DFT-PBEsol run on Au3Ag2Cu2Al2 (P3m1), at 6 GPa finished: length of lattice vector a = 4.333 Å, c-axis lattice parameter = 8.092 Å, crystal density = 12.46 g/cm^3, mean distance to the closest neighbouring atom = 2.595 Å, minimum first-shell distance around Cu = 2.505 Å, longest Cu–neighbour distance in the first coordination sphere = 3.133 Å
DFT (r2SCAN) run on ScGaO3 (Cm) finished: length of lattice vector a = 11.83 Å, unit-cell edge length b = 3.094 Å, c-axis lattice parameter = 6.409 Å, crystal density = 4.809 g/cm^3, mean distance to the closest neighbouring atom = 1.940 Å, β angle of the conventional unit cell = 106.7 degrees
DFT (LDA) run on GaB2N2P (P3m1, #156), external pressure of 10 GPa finished: length of lattice vector a = 2.935 Å, c-axis lattice parameter = 7.307 Å, crystal density = 4.580 g/cm^3, mean distance to the closest neighbouring atom = 1.624 Å, minimum first-shell distance around P = 1.853 Å, longest P–neighbour distance in the first coordination sphere = 1.853 Å
DFT-PBEsol run on CoNi3 (I4/mmm, #139), uniaxial strain ε = +1% along [001] finished: length of lattice vector a = 3.448 Å, c-axis lattice parameter = 7.044 Å, crystal density = 9.322 g/cm^3, mean distance to the closest neighbouring atom = 2.438 Å, minimum first-shell distance around Co = 2.438 Å, longest Co–neighbour distance in the first coordination sphere = 2.464 Å
DFT (r2SCAN) run on Y2ScGaN4 (R-3m), -1.5% uniaxial strain along [1-100] finished: length of lattice vector a = 3.280 Å, c-axis lattice parameter = 31.72 Å, crystal density = 5.806 g/cm^3, mean distance to the closest neighbouring atom = 2.242 Å, minimum first-shell distance around Y = 2.341 Å, longest Y–neighbour distance in the first coordination sphere = 2.399 Å
PBE+D3(BJ) run on NbW3Se6Te2 (Pm) finished: length of lattice vector a = 5.833 Å, unit-cell edge length b = 3.372 Å, c-axis lattice parameter = 12.98 Å, crystal density = 8.935 g/cm^3, mean distance to the closest neighbouring atom = 2.573 Å, β angle of the conventional unit cell = 90.75 degrees
DFT (LDA) run on SnSiO4 (P-3m1, #164) finished: length of lattice vector a = 5.517 Å, c-axis lattice parameter = 9.824 Å, crystal density = 2.703 g/cm^3, mean distance to the closest neighbouring atom = 1.723 Å
DFT-PBEsol run on InAlSn2O6 (R3, #146), under biaxial strain of -0.5% in the (0001) plane finished: length of lattice vector a = 5.414 Å, c-axis lattice parameter = 14.50 Å, crystal density = 6.433 g/cm^3, mean distance to the closest neighbouring atom = 2.003 Å, minimum first-shell distance around Sn = 2.061 Å, longest Sn–neighbour distance in the first coordination sphere = 2.238 Å
DFT (r2SCAN) run on LaTaN2O (Fmmm, #69), uniaxial strain ε = -1% along [010] finished: length of lattice vector a = 7.932 Å, unit-cell edge length b = 7.952 Å, c-axis lattice parameter = 8.295 Å, crystal density = 9.239 g/cm^3, mean distance to the closest neighbouring atom = 2.147 Å, minimum first-shell distance around Ta = 2.044 Å
DFT-PBEsol run on SnSi2O6 (C222, #21) finished: length of lattice vector a = 5.217 Å, unit-cell edge length b = 9.554 Å, c-axis lattice parameter = 5.874 Å, crystal density = 3.073 g/cm^3, mean distance to the closest neighbouring atom = 1.654 Å, minimum first-shell distance around Si = 1.616 Å
DFT-PBE run on WAs2 (tungsten diarsenide) (C2/m, #12), uniaxial strain ε = +3% along [100] finished: length of lattice vector a = 9.446 Å, unit-cell edge length b = 3.331 Å, c-axis lattice parameter = 7.751 Å, crystal density = 10.47 g/cm^3, mean distance to the closest neighbouring atom = 2.601 Å, minimum first-shell distance around As = 2.542 Å; vs expt.: WAs2 (C2/m): a = 9.079, b = 3.318, c = 7.692 Å (on the paper's own axes)
DFT-PBEsol run on 3C-barium ruthenate, external pressure of 4 GPa finished: length of lattice vector a = 3.944 Å, crystal density = 7.753 g/cm^3, mean distance to the closest neighbouring atom = 2.135 Å, minimum first-shell distance around Ru = 1.972 Å, longest Ru–neighbour distance in the first coordination sphere = 1.972 Å, (V − V0)/V0 = -2.048 %; vs expt.: BaRuO3 (Pm-3m) at ambient pressure: a = 4.006 Å (powder X-ray diffraction)